r2SCAN gives Nb₃SbO₈F₄ in Pmm2 a cell volume per atom of 15.1 Å3/atom.
HSE06 gives Ti₂W₃Ta₃ in Immm a theoretical band-gap energy of 0.00 eV.
PBEsol gives Au₄Pd₃La₂ in Fmmm (ε_biax = -2% in the (100) plane) a cell volume per atom of 18.8 Å3/atom.
r2SCAN predicts that Sn₆NiCo in R-3 (remark: without LO-TO splitting) has a highest-frequency Γ mode without LO–TO splitting of 240 1/cm.
Experiment gives unstrained Bi2O3 (β, tetragonal, P-421c) a band gap of 2.58 eV. PBEsol predicts that Bi₂O₃ (bismuth trioxide) in P-42₁c (+1% uniaxial strain parallel to [110]) has a theoretical band-gap energy of 1.39 eV.
PBEsol gives Al₂Ag₂STe₃ in Pc (P1 chemical order, 42% hetero-pairs) a theoretical band-gap energy of 0.79 eV.
PET-OMat-S (machine-learned potential) predicts that WSbBi in I4/mmm (remark: doubtful: it includes the strain energy of another functional's geometry) has a ΔHf of 0.23 eV per atom.
PBEsol predicts that AuMo₄GeC₂ in P-6m2 has a ρ of 10.53 g cm⁻³, an average nearest-neighbour interatomic distance of 2.263 angstrom, an a-axis length of 3.092 angstrom, a unit-cell parameter c of 12.90 angstrom and a mean bond length between the Mo site and its 3 nearest neighbours of 2.103 angstrom.
SevenNet-0+D3(BJ) (machine-learned potential) gives C6H6Al2F2O4 in P-1 a K0 of 28 GPa.
PBEsol predicts that α-quartz silicon(IV) oxide in P3₂21 has a relative energy E_rel (reference: I41/amd structure) of -17.97 meV/atom.
Measurements on unstrained MnLaGe (P4/nmm) find an ordered moment of 2.41 μB (for Mn, 280 K, neutron powder diffraction). LDA predicts that MnLaGe in P4/nmm (-1% uniaxial strain parallel to [001]) has a N(E) within ~0.2 eV of EF of 1.115 states/eV per atom, a spin polarization near EF of -48.09 %, a largest local magnetic moment (spin contribution) of 1.458 μB, a magnetocrystalline anisotropy energy (positive for an easy axis) of 0.181 meV/atom, a magnetocrystalline anisotropy energy per unit volume (positive values favor an easy axis) of 1.481 MJ/m³ and an element-resolved orbital moment for the most magnetic element of 0.021 μB.
HSE06 predicts that Gd₄Rb₃CsTe₈ in R-3m has a theoretical band-gap energy of 1.78 eV.
MACE-MPA-0 (machine-learned potential) gives IrRbCsCl₄Br₂ in I-4m2 (ε_biax = +1.2% in the (001) plane) an elastic strain energy of 0.513 meV/atom and an average in-plane normal stress (+ tensile, − compressive) of 0.200 GPa.
Experiment gives unstrained ZnK2Se2 (Ibam) a band gap of 3.4 eV (powder, diffuse reflectance). HSE06 gives ZnK₂Se₂ in Ibam (in the unit cell of K₂MnSe₂) a theoretical band-gap energy of 2.98 eV.
PET-OMat-S (machine-learned potential) predicts that CoIr₂Ti₄ in R-3m has a ΔHf of -0.61 eV per atom.
optPBE-vdW gives Sb₃Ga₂N₅ in I-4m2 a cell volume per atom of 15.8 Å3/atom.
HSE12 predicts that AlB₂ (aluminium diboride) in P6/mmm (+1% uniaxial strain parallel to [1-100]) has a theoretical band-gap energy of 0.00 eV.
MACE-MPA-0 (machine-learned potential) predicts that Zn₄CsP₃ in R-3m has a K0 of 40 GPa.
HSE06 predicts that VK₂I₅Br in I4mm has a cell volume per atom of 39.7 Å3/atom.
PBEsol gives GeSi₅ in P-3m1 a cell volume per atom of 20.5 Å3/atom.
HSE06 predicts that BiCaSe₂Br in C2/m (ε_biax = -1.5% in the (001) plane) has a theoretical minimum direct band gap of 2.667 eV.
HSE06 predicts that B7N4P3 in I-4m2 has an a-axis length of 2.835 angstrom, a unit-cell parameter c of 27.98 angstrom, a ρ of 3.316 g cm⁻³, an average nearest-neighbour interatomic distance of 1.722 angstrom, a minimum first-shell distance around B of 1.650 angstrom and a maximum first-shell B–neighbour separation r_max of 1.848 angstrom.
BLYP gives CrLaCl₂F₄ in I4/mmm (spin-paired calculation) a cell volume per atom of 23.7 Å3/atom.
rev-vdW-DF2 predicts that SnAg₂Cl₆ in R-3 (ε_biax = -2% in the (0001) plane) has a me* of 0.49 m_0.